Computed values

formula & space group & system & theory & remark & result & lab value \\
\hline
Rb2MgMnF6 & P4/mmm & +0.5% biaxial strain in the (001) plane & PBEsol & not the ground state & maximum local spin moment 4.118 μB; energy relative to the unstrained structure 0.256 meV/atom; ⟨σ$_∥$⟩ (tension positive) 0.645 GPa & - \\
LiFeBr2I2 & C2 & +0.75% biaxial strain in the (001) plane & SevenNet-0 (machine-learned potential) & - & volume 37.6 Å^3/atom & - \\
Al$_5$B$_2$P$_7$ & R3m & - & LDA & - & calculated direct band gap 1.165 eV & - \\
CaCu$_2$SSiTe$_3$ & Pc & - & r2SCAN & - & threshold energy for strong absorption (10 per micrometer) 2.127 eV; reflectance R at λ = 589 nm 33.87 %; refractive index at a wavelength of 589 nm 3.734; extinction coefficient at 589 nm 0.419; refractive index at a wavelength of 193 nm 1.889; extinction coefficient at 193 nm 1.933 & - \\
Zr3SSe3Te2 & P3m1 & +2.4% biaxial strain in the (0001) plane, other dimensions held & LDA & - & mean density of states in a window of roughly ±0.2 eV centred on E$_F$ 0.209 states/eV per atom & - \\
MnPt$_7$ & R$\bar{3}$m & - & PBEsol & - & Θ$_D$ (elastic) 284.1 K & - \\
Mg2Ge2NSb3 & C2 & - & PET-MAD-S 1.6 (machine-learned potential) & - & formation energy -0.14 eV per atom & - \\
Mn$_3$Pt & Pm$\bar{3}$n & - & PBEsol & - & net spin moment 0.39 μB/atom & - \\
Fe$_2$NbS$_9$Sr$_3$ & P$\bar{3}$m1 & - & PET-OMat-S (machine-learned potential) & - & formation energy -0.97 eV per atom & - \\
CrN$_5$Nb$_2$Ti$_2$ & R$\bar{3}$m & R-3m order with 14% unlike pairs & HSE06 & - & net spin moment 0.19 μB/atom & - \\
Al$_2$FeNi & P4/mmm & - & EAM (force field) & without LO-TO splitting & maximum zone-center phonon frequency (no LO-TO splitting) 277 cm-1 & - \\
Cd$_2$HgPbSe$_4$ & Aem2 & - & PET-OMat-S (machine-learned potential) & - & volume 32.7 Å^3/atom & - \\
C10H34N4Na2O22P4 & P-1 & - & PBEsol & doubtful & hole effective mass (harmonic mean over directions) 7.796 m_e & - \\
Y2Pt3Pd3 & Pmmm & - & LAK & - & mean density of states in a window of roughly ±0.2 eV centred on E$_F$ 0.564 states/eV per atom & - \\
rhombohedral BiFeO3 & R3c & - & r2SCAN & - & volume 12.4 Å^3/atom & volume = 12.47 Å³/atom (295 K, diffraction) \\
C$_{10}$H$_{24}$Cu$_2$N$_4$O$_8$ & P$\bar{1}$ & - & HISS & not the ground state & calculated E$_g$ 4.36 eV & - \\
SeZn & I4/m & - & DD-RSH-CAM & - & calculated E$_g$ 3.00 eV & SeZn (F-43m): band gap = 2.8 eV (bulk) \\
PdV$_6$W & Cmmm & - & r2SCAN & - & ρ$_{calc}$ 9.038 g/cm^3; mean nearest-neighbour distance 2.583 Å & - \\
NaOTl & Pmmn & - & r2SCAN & - & hole effective mass (harmonic mean over directions) 0.855 m_e & - \\
AsAu$_3$Ba$_2$Sn$_4$ & P$\bar{4}$m2 & - & vdW-DF-cx & - & volume 26.0 Å^3/atom & - \\
AlBa$_2$Ir & R3m & - & HISS & - & volume 37.2 Å^3/atom & - \\
Cs$_2$H$_6$Si & Fm$\bar{3}$m & +2% uniaxial strain along [001], other dimensions held & M08-SO & - & calculated direct band gap 5.404 eV & - \\
CdHg$_2$S$_5$Zn$_2$ & R3m & - & vdW-DF2 & - & formation energy -0.52 eV per atom & - \\
Hf5Ag3 & P4/mmm & - & PBEsol & - & volume 19.6 Å^3/atom & - \\